Calculated properties

According to HISS, the Hf-Ru compound Hf5Ru3 in No. 123 has an average volume per atom of 18.0 Å3/atom.
Experiment gives C6N6O3 (P21/c) at ambient pressure a volume of 13.90 Å³/atom (293 K, diffraction). At the rVV10 level, C6N6O3 in No. 14 (at 2 GPa) shows an average volume per atom of 11.6 Å3/atom.